Simulation summary

compound; space group; system; method; remark; result; experiment
LaScSi2O7; C2; -; HSE06 hybrid DFT; -; calculated smallest direct gap 6.713 eV; -
R8 Si; R-3; at 7.5 GPa; DFT (PBE); -; "lattice constant a 9.231 Å; c-axis length 5.490 Å; ρ_calc 2.763 g/cm³; avg. NN distance rNN 2.323 Å; shortest Si–neighbor distance in the first coordination shell 2.323 Å; longest center-to-vertex distance in the Si coordination polyhedron 2.402 Å"; Si (Fd-3m) at ambient pressure: density = 2.3 g/cm³ (bulk)
Rb2Fe4Zn2O7; P42/mnm; -; PBE+U; -; net spin moment 0.00 μB/atom; -
C49 TiSi2; Cmcm; -1% uniaxial strain along [010]; DFT (PBE); -; "lattice constant a 3.554 Å; length of lattice vector b 13.42 Å; c-axis length 3.583 Å; ρ_calc 4.044 g/cm³; avg. NN distance rNN 2.505 Å; shortest Ti–neighbor distance in the first coordination shell 2.588 Å"; "TiSi2 (Cmcm): a = 3.55, b = 13.49, c = 3.55 Å (film, X-ray diffraction, on the paper's own axes); unstrained TiSi2 (C49, Cmcm): density = 3.85 g/cm³ (X-ray)"
TaGeSi; I4mm; -; DFT (PBE); -; mean atomic volume 15.6 Å³/atom; -
Ga₄As₃Bi; Pmm2; -1.5% biaxial strain parallel to (001); r2SCAN meta-GGA; -; "lattice constant a 4.058 Å; length of lattice vector b 8.136 Å; c-axis length 5.911 Å; ρ_calc 6.063 g/cm³; avg. NN distance rNN 2.479 Å; shortest As–neighbor distance in the first coordination shell 2.436 Å"; -
yttrium nickelate; R3c; with the lattice vectors of BiNiO₃; DFT (PBEsol); -; "avg. NN distance rNN 2.025 Å; mean distance between the yttrium site and the 6 closest atoms 2.334 Å"; -
phase III potassium nitrate; -; +3% strain applied along the [11̄00] axis; HSE06@PBE; -; calculated smallest direct gap 5.095 eV; -
tetragonal TlS; I4/mcm; at 2 GPa; r2SCAN meta-GGA; -; mean atomic volume 25.2 Å³/atom; TlS (I4/mcm) at ambient pressure: volume = 25.76 Å³/atom (diffraction)
MgCd2ZnTe4; Cm; +1% uniaxial strain along [001], other dimensions held; DFT (PBE); -; "avg. NN distance rNN 2.770 Å; shortest Zn–neighbor distance in the first coordination shell 2.687 Å; longest center-to-vertex distance in the Zn coordination polyhedron 2.742 Å"; -
AuCuSn₈; C222; ε = +1% along [010], all other strain components zero; DFT (PBE); doubtful: the k-mesh, or the interpolation on it, may be too coarse; "elastic strain energy 0.547 meV per atom; tension-positive uniaxial stress 0.730 GPa"; -
Hg3SeTe2; Imm2; -; DFT (PBE); -; "lattice constant a 4.625 Å; length of lattice vector b 13.86 Å; c-axis length 6.507 Å; ρ_calc 7.450 g/cm³; avg. NN distance rNN 2.775 Å"; -
ordered GaP₀.₄As₀.₆; R3m; -4.5% biaxial strain parallel to (0001); DFT (PBEsol); -; calculated smallest direct gap 0.805 eV; unstrained GaP0.4As0.6 (alloy, F-43m): band gap = 1.91 eV (300 K)
CuSnO₂; -; ultrathin sheet; DFT (PBE); -; "lattice constant a 3.840 Å; avg. NN distance rNN 2.029 Å; thickness between the outermost atoms 1.545 Å"; -
HfWN₂; P6̄m2; P = 7.5 GPa; LAK; -; mean atomic volume 10.8 Å³/atom; -
RuIrNiAl₃; P4mm; -; DFT (PBE); -; mean atomic volume 13.1 Å³/atom; -